Computed values

We ran DFT-PBEsol on CuAlS2 in R3m and found that its median energy of the optical transitions is 5.551 eV.
We ran mBEEF on NpNi2Si2 in I4/mmm ((110)-plane biaxial strain: +2.25%) and found that its magnetic moment is 0.08 μB per atom.
When LaMnSiN in P4/nmm (no spin) is calculated with DFT-r2SCAN, the volume is 15.4 Å³ per atom.
We ran DFT-r2SCAN on D019 Ti3Sn in P63/mmc (+1% biaxial strain in the (0001) plane) and found that its strain normal to the (0001) plane is -0.626 %.
We ran DFT-PBEsol on BaBi2O6 in C2/c (remark: doubtful: it relaxed to a cell whose proportions differ from the given one's by over 8%) and found that its electron effective mass is 0.43 electron masses.
We ran PET-OMat-S (machine-learned potential) on Fe4IrRhSi2 in P-4m2 and found that its formation energy is -0.36 eV per atom.
We ran PET-OMAD-S (machine-learned potential) on In3B2As2Sb3 in Cm (remark: without LO-TO splitting) and found that its highest zone-center phonon is 557 cm⁻¹.
When wurtzite-stannite Cu2CdGeS4 in Pmn21 (-0.8% uniaxial strain along [001]) is calculated with DFT-HSE06, the volume is 20.0 Å³ per atom. In experiments on unstrained Cu2CdGeS4 (Pmn21), the volume is 19.85 Å³/atom (diffraction).
We ran revTPSS on Co3Ni5Sn4 in P3m1 and found that its theoretical band gap is 0.00 eV.
When Mg2InBi5 in I4/mmm is calculated with DFT-r2SCAN (remark: doubtful: it relaxed to a cell whose proportions differ from the given one's by over 8%), the elastic constant C33 is 49.69 GPa, the elastic constant C44 is 10.49 GPa, the Poisson's ratio (Hill average) is 0.437, the longitudinal speed of sound in a polycrystal is 2.552 km/s, the transverse speed of sound in a polycrystal is 0.855 km/s and the elastic Debye temperature is 94.57 K.
When BeMnO2 in I-42d is calculated with DFT-HSE06 (remark: not the ground state), the volume is 9.6 Å³ per atom.
We ran DFT-PBEsol on Mg4In4Sn in Cm (in the unit cell of Mg4In4Ga) and found that its density of states within about 0.2 eV of the Fermi level is 0.397 states/eV per atom.
When LiInSi in F-43m is calculated with DFT-PBEsol, the density is 4.183 g/cm³, the mean distance to the nearest neighbour is 2.683 Å, the lattice constant a is 6.197 Å and the mean distance from the Si site to its 8 nearest neighbours is 2.683 Å.
We ran HSE03 on Ba3ScPt4 in P4/mmm and found that its density of states within about 0.2 eV of the Fermi level is 0.261 states/eV per atom.
We ran DFT-r2SCAN on Li3AgAl4O8 in R-3m (remark: doubtful: the cell is unstable against strain in DFT) and found that its elastic constant C11 is 298.0 GPa, its elastic constant C12 is 79.17 GPa, its elastic constant C13 is 41.69 GPa, its elastic constant C33 is 436.6 GPa and its elastic constant C44 is -12.90 GPa.
We ran DFT-r2SCAN on FeBi2O6 in Pnnm (at 20 GPa) and found that its longest distance from Bi to its first shell of neighbours is 2.205 Å and its change in volume is -19.15 %.
When PdCu in R-3m is calculated with rSCAN, the volume is 13.4 Å³ per atom. As measured, PdCu (Pm-3m) has a volume of 13.34 Å³/atom (diffraction).
We ran MS-B86bl on Tl2MnSiS4 in I-42m (in the unit cell of Tl2MnSiSe4) and found that its largest spin moment on one atom is 4.433 μB.
We ran mBEEF on Mg3Y2Co2 in C2/m and found that its density of states within about 0.2 eV of the Fermi level is 0.677 states/eV per atom.
We ran LAK on Ca2BiSbO6 in C2/m and found that its volume is 14.2 Å³ per atom.
We ran DFT-HSE06 on SiO2 in P21/c (-2.25% (100) biaxial strain, out-of-plane dimension fixed) and found that its theoretical band gap is 7.49 eV. In the lab, unstrained SiO2 (phase not stated) shows a band gap of 9.1 eV (298 K).
When TaPd in P4/nmm is calculated with PET-OMat-S (machine-learned potential), the volume is 16.7 Å³ per atom.
When CrTi5ZrN7 in R3m is calculated with DFT-PBEsol, the lattice constant a is 3.012 Å, the lattice constant c is 50.86 Å, the density is 5.993 g/cm³ and the mean distance to the nearest neighbour is 2.105 Å.
When Ga4Al2As3Sb3 in P3m1 is calculated with N12-SX, the theoretical smallest direct gap is 0.405 eV.
We ran OFR2 on NbWRu2Ni4Si10 in C2 (remark: doubtful: it includes the strain energy of another functional's geometry) and found that its formation energy is -0.32 eV per atom.
We ran DD-RSH-CAM on ordered Ba0.25Ca0.75O in Cmmm and found that its theoretical band gap is 5.76 eV.
We ran DFT-r2SCAN on ZrCo7 in Fm-3m and found that its magnetic moment is 1.32 μB per atom.
When CePtSi in I41md is calculated with DFT-r2SCAN, the theoretical band gap is 0.00 eV. In experiments on it, the band gap is 0 eV (a metal, no gap).
We ran DFT (LDA) on Co4Ga3Sn in P4/mmm (+1.5% [100] uniaxial strain) and found that its density of states within about 0.2 eV of the Fermi level is 0.690 states/eV per atom.
When Re3Se2Te4 in P-6m2 is calculated with rVV10, the density of states within about 0.2 eV of the Fermi level is 0.831 states/eV per atom, the spin polarisation near the Fermi level is 29.50 % and the largest spin moment on one atom is 0.711 μB.
We ran vdW-DF-C09 on Sr2Fe4GeP3 in Amm2 and found that its density of states within about 0.2 eV of the Fermi level is 0.550 states/eV per atom.
We ran optPBE-vdW on PdGeS4 in P2/m (remark: doubtful: the gap is so narrow that the bands may be crossed or inverted) and found that its theoretical smallest direct gap is 0.619 eV.